Computed values

DFT-r2SCAN predicts that ScAgO2 (No. 194) has a mean on-site interatomic force constant (IFC) for Ag of 129 N/m, a mean on-site interatomic force constant (IFC) for Sc of 238 N/m and a mean on-site interatomic force constant (IFC) for O of 192 N/m.
DFT-r2SCAN predicts that ScZrTaO6 (P42nm) (remark: signs depend on the cell's orientation) has a piezoelectric strain constant d15 of -1.1 pC/N, a piezoelectric strain constant d31 of -0.4 pC/N and a piezoelectric strain constant d33 of -0.1 pC/N.
HSE06 + spin-orbit coupling predicts that n-type carriers in Sc4YLa3O12 (No. 6) has a S at carrier concentration 1e+18 cm⁻³ and T = 900 K of -726 uV/K, a S at carrier concentration 1e+19 cm⁻³ and T = 900 K of -528 uV/K, a S at carrier concentration 1e+20 cm⁻³ and T = 900 K of -332 uV/K and a S at carrier concentration 1e+21 cm⁻³ and T = 900 K of -155 uV/K.
DFT-r2SCAN predicts that FeB2 (No. 62) has a Fröhlich α (electrons) of 0.182, a polaron binding energy E_pol (electron) of 14 meV, a polaronic electron mass of 1.0 m_0, a Fröhlich electron-phonon coupling parameter for holes of 0.171, a binding energy E_pol of a hole polaron of 13 meV and a polaron effective mass mp* (holes) of 0.91 m_0.
DFT-r2SCAN gives IrLuSr2O6 (No. 14) (absolute temperature 300 K) an a-axis lattice thermal conductivity of a single 100 nm grain of 2.8 W/(m·K), a lattice thermal conductivity κL of an individual 100 nm crystallite along the b axis of 2.8 W/(m·K) and a phonon thermal conductivity in the c direction inside one 100 nm grain of 2.9 W/(m·K).
DFT-r2SCAN predicts that MnBaO2Se (No. 63) (absolute temperature 300 K) has a frequency at which the normalised accumulated lattice thermal conductivity reaches 50% of 74 cm^-1 and a frequency at which the normalised accumulated lattice thermal conductivity reaches 90% of 288 cm^-1.
DFT-r2SCAN predicts that BiYO4 (No. 15) has a mean longitudinal optical phonon energy of 55 meV.
DFT-r2SCAN gives full-Heusler GaMnCo2 (remark: without LO-TO splitting) a highest phonon wavenumber at q = 0 (without LO–TO splitting) of 277 cm^-1. Experimentally, GaMnCo2 (Fm-3m) has a highest zone-centre phonon of 260 cm⁻¹ (film, room-temperature infrared reflectance and transmittance).
DFT-HSE06 gives C18H20MnN4O8 (No. 2) an optical permittivity ε_opt of 2.75, an index of refraction of 1.66, a Δn of 0.318, a R (below Eg) of 0.061 and an electronic contribution to the polarizability of 40.8 Å³ per formula unit.
HSE06 + spin-orbit coupling gives n-type carriers in ordered ZnGe0.5Si0.5As2 (No. 121) a S at carrier concentration 1e+18 cm⁻³ and T = 300 K of -326 uV/K, a S at carrier concentration 1e+19 cm⁻³ and T = 300 K of -148 uV/K and a S at carrier concentration 1e+20 cm⁻³ and T = 300 K of -47 uV/K.
r2SCAN+rVV10 predicts that Nd4N2Te3 (Pnma) (at 600 K) has a phonon thermal conductivity of 0.75 W/(m·K), an isotopically pure lattice thermal conductivity of 0.76 W/(m·K), a lattice thermal conductivity at a grain size of 100 nm of 0.69 W/(m·K), a thermal diffusivity of the lattice of 0.51 mm²/s, a CV of 1.48 MJ/(m³ K) and a heat-capacity-weighted anharmonic phonon linewidth as a percentage of frequency of 3.9.
DFT-r2SCAN predicts that ZrCoSi (Pnma) has an a-axis thermal pressure coefficient at 300 K of 3.6 MPa/K, a thermal pressure coefficient along the b axis at 300 K of 3.5 MPa/K and a c-axis thermal pressure coefficient at 300 K of 3.8 MPa/K.